PBE+D3(BJ) predicts that MoTiS4 (P-6m2) (at the lattice parameters of ZrMoS4) (remark: doubtful) has a density of states within about 0.2 eV of the Fermi level of 0.247 states/eV per atom.

When ZnGeN2 (Pna21) is measured, the volume is 11.40 Å³/atom (diffraction). PET-MAD-S 1.6 (machine-learned potential) predicts that zinc germanium nitride (ZnGeN2) (R3m) has a volume of 11.5 Å³/atom.

rSCAN gives Pt2TaSe4Te2 (C2/m) (at the lattice parameters of VPt2Se4Te2) a density of states within about 0.2 eV of the Fermi level of 0.656 states/eV per atom.

PBE+D3(BJ) predicts that B6N5As (Amm2) has a density of 2.884 g/cm³, a mean distance to the nearest neighbour of 1.491 Å, a lattice constant a of 6.570 Å, a lattice constant b of 2.620 Å, a lattice constant c of 14.04 Å and a mean distance from the As site to its 3 nearest neighbours of 1.802 Å.

DFT-LDA gives Sc2YLaO6 (I-42m) a volume of 12.2 Å³/atom.

GW (G₀W₀@LDA) gives InBN2 (P3m1) a calculated smallest direct gap of 1.612 eV.

DFT (PBE) gives NaSr3BiO6 (R-3c) (+1.2% uniaxial strain along [1-100]) an electron effective mass of 0.45 m_e.

MACE-MPA-0 (machine-learned potential) predicts that Sn2LaNaO6 (P4/mmm) has an elastic constant C44 of 61.91 GPa, a Poisson's ratio (Hill average) of 0.290, a longitudinal speed of sound in a polycrystal of 6.471 km/s, a transverse speed of sound in a polycrystal of 3.522 km/s and an elastic Debye temperature of 490.1 K.

PET-OMat-S (machine-learned potential) gives GaYN2 (P4/mmm) (at the lattice parameters of YInN2) a shear modulus (Hill average) of 81.44 GPa, a Young's modulus (Hill average) of 191.0 GPa, an elastic constant C11 of 236.9 GPa, an elastic constant C12 of -8.15 GPa, an elastic constant C13 of 60.97 GPa and an elastic constant C33 of 174.3 GPa.

WC gives WCrB8 (C2/m) (+2.4% biaxial strain in the (010) plane) a calculated band gap of 0.00 eV.

GFN1-xTB (tight binding) gives Ti2ZrHfS8 (Pm) (under biaxial strain of -1.2% in the (001) plane) (remark: doubtful: it relaxed to a cell whose proportions differ from the given one's by over 8%) a volume of 18.4 Å³/atom.

PBE+D3(BJ) gives InSbCl3I3 (P3) (remark: without LO-TO splitting) a highest zone-center phonon of 235 cm-1.